Compound & Method & Remark & Highest zone-center phonon [cm⁻¹] & expt. \\
\hline
1T-PtS$_2$ & GFN1-xTB (tight binding) & without LO-TO splitting & 256 & PtS2 (P-3m1): highest zone-centre phonon 343 cm⁻¹ (film, Raman) \\